{"compound": "tetragonal Sr2CoReO6", "space_group": "#87", "method": "r2SCAN", "magnetic moment [μB/atom]": 0.0}
{"compound": "tetragonal CoFePt6", "space_group": "#139", "method": "r2SCAN", "magnetic moment [μB/atom]": 0.0}
{"compound": "tetragonal silicon disulfide", "space_group": "#122", "observed": "volume 21.34 Å³/atom (diffraction)", "method": "LDA", "volume [Å³/atom]": 21}
{"compound": "orthorhombic Sc2InGa2N5", "space_group": "#71", "system": "at 6 GPa", "method": "PBEsol", "calculated band gap [eV]": 1.2}
{"compound": "zinc-blende AlAs", "space_group": "F-43m", "observed": "smallest direct gap 3.1 eV (zincblende, low temperature)", "method": "PBE+D3", "calculated smallest direct gap [eV]": 1.891}
{"compound": "rhombohedral YCo12B6", "space_group": "#166", "observed": "saturation moment per atom 0.289 μB (SrNi12B6 type, 77 K)", "method": "PBE", "magnetic moment [μB/atom]": 0.4}
{"compound": "KSrFeO3", "space_group": "Cmce", "method": "r2SCAN", "magnetic moment [μB/atom]": 0.0}
{"compound": "InGa4P4Sb", "space_group": "R3m", "system": "-0.5% uniaxial strain along [0001]", "method": "LDA", "energy relative to the unstrained cell [meV/atom]": 0.228, "uniaxial stress, positive in tension [GPa]": -0.667}
{"compound": "trigonal Hf2ZrS6", "space_group": "#164", "method": "LDA (VWN)", "calculated band gap [eV]": 0.6}
{"compound": "tetragonal VMoN2", "space_group": "#123", "method": "PBE", "magnetic moment [μB/atom]": 0.1}
{"compound": "α-Si3N4", "space_group": "P31c", "system": "-1.5% biaxial strain in the (0001) plane", "method": "PBE", "mean in-plane stress, positive in tension [GPa]": -7.217}
{"compound": "Ga6PAs5", "space_group": "P3m1", "system": "+2.4% biaxial strain in the (10-10) plane", "method": "r2SCAN", "lattice constant c [Å]": 20.11, "density [g/cm³]": 4.930, "mean distance to the nearest neighbour [Å]": 2.441, "shortest distance from As to its first shell of neighbours [Å]": 2.449, "longest distance from As to its first shell of neighbours [Å]": 2.511, "strain normal to the (10-10) plane [%]": -1.167}
{"compound": "cubic potassium antimonide", "observed": "density 2.59 g/cm³ (cubic, BiF3 type, X-ray density), a = 8.5 Å (cubic DO3)", "method": "PBEsol", "density [g/cm³]": 2.681, "mean distance to the nearest neighbour [Å]": 3.636, "lattice constant a [Å]": 8.398, "mean distance from the K site to its 8 nearest neighbours [Å]": 3.636}
{"compound": "Mg3SeTe2", "space_group": "P3m1", "method": "r2SCAN+D3(BJ)", "volume [Å³/atom]": 31}
{"compound": "trigonal ordered Ga0.5Sc0.5N", "space_group": "#156", "system": "on the lattice of GaAlN2", "method": "r2SCAN", "lowest optical phonon at the zone centre (negative if imaginary) [cm⁻¹]": 111.6}
{"compound": "hexagonal mercury sulfide (HgS)", "space_group": "#186", "system": "+0.75% biaxial strain in the (0001) plane", "method": "Stillinger-Weber (force field)", "lowest optical phonon at the zone centre (negative if imaginary) [cm⁻¹]": 38.11}
{"compound": "hexagonal LaB2", "space_group": "#191", "system": "+3% biaxial strain in the (11-20) plane, other dimensions held", "method": "PET-MAD-S 1.6 (machine-learned potential)", "remark": "without LO-TO splitting", "highest zone-center phonon [cm-1]": 545}
{"compound": "orthorhombic VTa3Si4", "space_group": "#47", "method": "PET-OMat-S (machine-learned potential)", "shear modulus (Hill average) [GPa]": 58.32, "Young's modulus (Hill average) [GPa]": 156.8, "Poisson's ratio (Hill average)": 0.344, "longitudinal speed of sound in a polycrystal [km/s]": 5.067, "transverse speed of sound in a polycrystal [km/s]": 2.469, "elastic Debye temperature [K]": 332.5}
{"compound": "rhombohedral LiZn", "space_group": "#166", "method": "PBE+D3", "density of states within about 0.2 eV of the Fermi level [states/eV per atom]": 0.318}
{"compound": "hexagonal KSrCO3F", "space_group": "#187", "observed": "volume 16.07 Å³/atom (293 K, diffraction)", "method": "revPBE+D3(BJ)", "volume [Å³/atom]": 17}
{"compound": "trigonal K2PdC2", "space_group": "#164", "system": "-0.75% biaxial strain in the (10-10) plane", "method": "WC", "remark": "doubtful", "electron effective mass [m_e]": 0.35}
{"compound": "cubic lithium bismuthide", "method": "PW91", "calculated smallest direct gap [eV]": 0.875}
{"compound": "WC-type niobium nitride", "system": "-4.5% biaxial strain in the (0001) plane, other dimensions held", "method": "PET-MAD-S 1.6 (machine-learned potential)", "energy relative to the unstrained cell [meV/atom]": 89.38, "mean in-plane stress, positive in tension [GPa]": -31.61}
{"compound": "Sc4AlN5", "space_group": "I4/mmm", "system": "-1% uniaxial strain along [100]", "method": "SevenNet-l3i5+D3(BJ) (machine-learned potential)", "volume [Å³/atom]": 11}
{"compound": "orthorhombic BaSrHf2O6", "space_group": "#44", "method": "PBEsol", "volume [Å³/atom]": 14}
{"compound": "SeS2", "space_group": "C2", "system": "-1% biaxial strain in the (010) plane", "method": "PBE+D3(BJ)", "remark": "without LO-TO splitting", "highest zone-center phonon [cm-1]": 437}
{"compound": "rhombohedral Co2Cu3Al2", "space_group": "#160", "method": "PBE", "calculated band gap [eV]": 0.0}
{"compound": "NaLiS", "space_group": "P63/mmc", "method": "PBE", "formation energy [eV/atom]": -1.2}
{"compound": "trigonal Au3In4Sn2", "space_group": "#164", "system": "P-3m1 order with 67% unlike pairs", "method": "TPSS", "formation energy [eV/atom]": -0.2}
{"compound": "trigonal TiMoSSe3", "space_group": "#156", "method": "r2SCAN+rVV10", "density of states within about 0.2 eV of the Fermi level [states/eV per atom]": 0.141}
{"compound": "CsCl-type CuZr", "method": "PBEsol", "density of states within about 0.2 eV of the Fermi level [states/eV per atom]": 1.346, "mean Fermi velocity [10⁵ m/s]": 3.077, "largest spin moment on one atom [μB]": 0.000}
{"compound": "Pb3HfTi2O9", "space_group": "P4/mmm", "method": "SevenNet-l3i5 (machine-learned potential)", "volume [Å³/atom]": 13}